YAlSi2O7 (space group C2) / DFT (PBEsol) (remark: doubtful) / E_form -3.10 eV per atom
Ca6BiSbN2 (space group Fm-3m) / DFT (PBEsol) / elastic stiffness c44 52.21 GPa / Poisson's ratio (Voigt–Reuss–Hill average) 0.166 / longitudinal acoustic velocity (polycrystalline average) 5.419 km/s / polycrystalline shear wave velocity 3.430 km/s / ΘD (elastic) 398.2 K
Sr4MoFe3O12 (space group P4/mmm), +3% uniaxial strain along [100] / DFT (PBEsol) / density of electronic states g(E) within roughly 0.4 eV on either side of the Fermi level 0.295 states/eV per atom / spin polarisation near the Fermi level -38.07 % / largest on-site spin moment 3.221 Bohr magnetons / σ_uniaxial (tensile > 0) 6.464 GPa
LuGa3 (space group Pm-3m) / DFT (PBE) / density of electronic states g(E) within roughly 0.2 eV on either side of the Fermi level 0.381 states/eV per atom / mean Fermi speed 8.024 10⁵ m/s / direction-averaged Drude plasma frequency 7.250 eV / orientation-averaged ρλ product 9.169 10⁻¹⁶ Ω m²
Mg2Pb (space group Fm-3m), +1.5% uniaxial strain along [001] / DFT (PBEsol) / V/N 26.7 A^3/atom; vs expt.: unstrained Mg2Pb (Fm-3m): volume = 26.62 Å³/atom (diffraction)
ScLuAl2O6 (space group P21/c) / SCAN / hole eff. mass (directional harmonic avg.) 1.250 m_e
GaBNP (space group P3m1), at 1.5 GPa / rev-vdW-DF2 / V/N 12.9 A^3/atom
CoPt4Pd3Si8 (space group Pm) / DFT (r2SCAN) / E_form -0.59 eV per atom